In experiments on PbS0.5Se0.5 (alloy, Fm-3m), the band gap is 0.33 eV (300 K). With evGW0 from r2SCAN, we obtain for Pb2SeS in R-3m an evGW0 direct band gap of 0.87 eV.
With HSE, we obtain for ordered Mg0.5Cd0.5GeP2 in I-4 a hole Fermi surface complexity factor (HSE06) of 0.9, a minimum effective mass of holes over all directions at the HSE06 level of 0.37 m0, a m_h* in the heaviest direction (HSE06) of 0.58 m0, a smallest HSE06 direct gap between the top two valence bands near the band edge of 0.11 eV, an assured valence-band Fermi surface complexity factor N_v*K* from HSE06 of 0.9 and an assured valence-band density of states effective mass at the HSE06 level of 0.47 m0.
With r²SCAN, we obtain for ZrTa2C3 in P-3m1 an elastic shear modulus of 215 GPa and an elastic modulus of 522 GPa.
Calculations on wolframite InTaO4 in P2/c with r2SCAN+rVV10 yield an elastic shear modulus of 77 GPa and an elastic modulus of 203 GPa.
With r²SCAN, we obtain for the (112) face of L10 TiIr an E_vac − E_F of 4.01 eV.
With a learned potential (on structures that it relaxed and DFT didn't), we obtain for La2Zr2O7 in Fd-3m (ion: O, by: vacancy, directions: 3) an E_m(V_O) for 3D percolation (MLIP) of 0.75 eV.
With r²SCAN, we obtain for Ni3Pt4 in R3 an elastic shear modulus of 69 GPa and an elastic modulus of 187 GPa.
Calculations on GdZn3 in Pnma with r²SCAN yield a maximum atomic magnetic moment μ_max of 7.17 μB, a J_s of 1.19 T, an absolute spin polarisation at the Fermi level of 34 % and an energy gain of the FM state over the most stable alternative spin configuration of 5 meV per magnetic atom.
Experimentally, BiTaO4 (P-1) has a band gap of 2.77 eV (powder, UV-visible diffuse reflectance). With G0W0@r2SCAN, we obtain for BiTaO4 in P-1 a theoretical G0W0 band gap of 4.39 eV.
Calculations on Ca3Ir2O9 in R-3c with r²SCAN yield a maximum atomic magnetic moment μ_max of 0.91 μB, a J_s of 0.00 T and an energy gain of the FM state over the most stable alternative spin configuration of -110 meV per magnetic atom.
With r2SCAN, for its lowest face, we obtain for Ta3AlB8 in P6/mmm a surface energy of 1.13 J/m² and a Φ of 4.70 eV.
With r²SCAN, we obtain for a neutral missing S atom in Ba3SiS5 in Pnma a change in total supercell magnetisation on introducing a vacancy of 0.00 μB.
Calculations on the (20-1) face of BiIn3S6 in P21/m with r2SCAN+rVV10 yield an electron affinity (semilocal DFT) of 4.00 eV and a depth of the valence band maximum below the vacuum level in semilocal DFT of 5.88 eV.
Calculations on Nb5Si3 in I4/mcm (element: Si, temperature: 1700, vacancies: 2) with PET-MAD, by classical dynamics (remark: an upper limit) yield a log10 of the Si tracer diffusion coefficient (or its upper bound) at 1700 K with 2% Si vacancies, from MD with a universal interatomic potential of -8.65 cm²/s.
Calculations on DyEr6S8 in Fm-3m with r²SCAN yield a formation energy from the elements of -2.33 eV atom⁻¹.
With the study of a defect (r2SCAN, against HSE06's band edges), we obtain for substitutional Ga on the Ru site in ordered RuSe0.5S1.5 in P21 a ΔE_f of the defect at midgap under optimal growth conditions for its formation of 0.81 eV and a defect formation energy at mid-gap on the lowest-energy site under the most favorable growth conditions of 0.81 eV.